{"compound": "SnZnPSb", "space_group": "I2₁2₁2₁", "method": "MACE-MPA-0+D3(BJ) (machine-learned potential)", "bulk modulus [GPa]": 63}
{"compound": "CrHfCN", "space_group": "P4/mmm", "method": "MACE-MPA-0 (machine-learned potential)", "bulk modulus [GPa]": 242}
{"compound": "cadmium mercury sulfide CdHg₂S₃", "space_group": "C222", "method": "Stillinger-Weber (force field)", "bulk modulus [GPa]": 66}
{"compound": "Li4CuCoO4", "space_group": "P2/m", "method": "MACE-MPA-0 (machine-learned potential)", "bulk modulus [GPa]": 82}
{"compound": "alpha-Zr", "experimental value": "bulk modulus 94.9 GPa (hcp)", "method": "GGA-PBEsol", "bulk modulus [GPa]": 99}
{"compound": "MgAg2Cd", "space_group": "Fm-3m", "method": "r²SCAN", "bulk modulus [GPa]": 81}
{"compound": "rock-salt ScN", "space_group": "Fm-3m", "experimental value": "bulk modulus 221 GPa (powder, synchrotron XRD in a diamond anvil cell to 53.9 GPa)", "method": "GGA-PBE", "bulk modulus [GPa]": 199}
{"compound": "Cu₂SiO₃", "space_group": "Cmc2₁", "method": "SevenNet-l3i5 (machine-learned potential)", "bulk modulus [GPa]": 51}
{"compound": "TiGeO₄", "space_group": "Cmmm", "method": "rigid-ion Morse (force field)", "bulk modulus [GPa]": 253}
{"compound": "gallium bismuth oxide GaBiO₄", "space_group": "P3₁21", "method": "SevenNet-0 (machine-learned potential)", "bulk modulus [GPa]": 20}
{"compound": "tin silicide Sn₃Si₅", "space_group": "C2/c", "method": "PET-OMAD-S (machine-learned potential)", "bulk modulus [GPa]": 63}
{"compound": "CsBa2AsBr2", "space_group": "P-6m2", "method": "GGA-PBEsol", "bulk modulus [GPa]": 23}